Simulation summary

KLaSiS4 [P21] was studied in DFT (r2SCAN), where its cell volume per atom equals 26.3 Å³/atom.
Within r2SCAN+U, Li3FeF6 [C2/m, no. 12] is found to have a cell volume per atom of 10.5 Å³/atom.
Within DFT (PBE), Ti3BeBO [Cmcm, no. 63] is found to have a cell volume per atom of 11.0 Å³/atom.
LaCu2BS4 [Ama2, no. 40] was studied in DFT (r2SCAN), where its cell volume per atom equals 17.9 Å³/atom.
Within r2SCAN+rVV10, Ag2PtCl6 [R-3] is found to have a cell volume per atom of 22.1 Å³/atom.
BiCuS2 [P-3m1] was studied in DFT (r2SCAN), where its cell volume per atom equals 22.2 Å³/atom. Measurements on BiCuS2 (Pnma) find a volume of 21.85 Å³/atom (diffraction).
UN2 [I4_1/acd, no. 142] was studied in DFT (r2SCAN), where its cell volume per atom equals 12.2 Å³/atom. In the lab, UN2 (Fm-3m) shows a volume of 12.40 Å³/atom (diffraction).
Within r2SCAN+U, NaNiO2 [Cc] is found to have a cell volume per atom of 9.8 Å³/atom. As measured, NaNiO2 (C2/m) has a volume of 9.98 Å³/atom (diffraction).
Within r2SCAN+rVV10, RbCuFeF6 [P1] is found to have a cell volume per atom of 15.0 Å³/atom.
Within r2SCAN+U, LuUF8 [P-4, no. 81] is found to have a cell volume per atom of 12.4 Å³/atom.
RbAg5Se3 [P4/nbm, no. 125] was studied in r2SCAN+rVV10, where its cell volume per atom equals 22.2 Å³/atom. Experiment gives it a volume of 22.83 Å³/atom (diffraction).
La5C2Te4 [I4/m, no. 87] was studied in DFT (PBEsol), where its cell volume per atom equals 28.1 Å³/atom.
K3La3Te2S4 [P-3m1] was studied in r2SCAN+rVV10, where its cell volume per atom equals 31.6 Å³/atom.
Within DFT (r2SCAN), Cs2HfF6 [P-3m1, no. 164] is found to have a cell volume per atom of 19.6 Å³/atom. When it is measured, the volume is 19.65 Å³/atom (diffraction).
CsAg2In2Sn2 [R-3m, no. 166] was studied in DFT (r2SCAN), where its cell volume per atom equals 29.9 Å³/atom.
Within DFT (r2SCAN), La2Ni2I [C2/m, no. 12] (no spin) is found to have a cell volume per atom of 26.5 Å³/atom.
Li2MgPb [Fm-3m] was studied in r2SCAN+rVV10, where its cell volume per atom equals 19.1 Å³/atom. Experimentally, it has a volume of 19.49 Å³/atom (diffraction).
KIn4 [I4/mmm, no. 139] was studied in r2SCAN+rVV10, where its cell volume per atom equals 29.3 Å³/atom.
CsAgPoTe [P4/nmm, no. 129] was studied in r2SCAN+rVV10, where its cell volume per atom equals 36.6 Å³/atom.
Within r2SCAN+U, Cr2O3F [P1, no. 1] is found to have a cell volume per atom of 9.9 Å³/atom.
Within DFT (r2SCAN), AgAlSi2O6 [Fmm2, no. 42] is found to have a cell volume per atom of 18.6 Å³/atom.
Cs2SrICl3 [Pnma, no. 62] was studied in r2SCAN+rVV10, where its cell volume per atom equals 40.9 Å³/atom.
Li3Fe3Mo2O12 [I-4m2, no. 119] was studied in r2SCAN+U, where its cell volume per atom equals 10.7 Å³/atom.
HfCrGe [P4/nmm, no. 129] (no spin) was studied in DFT (r2SCAN), where its cell volume per atom equals 15.8 Å³/atom.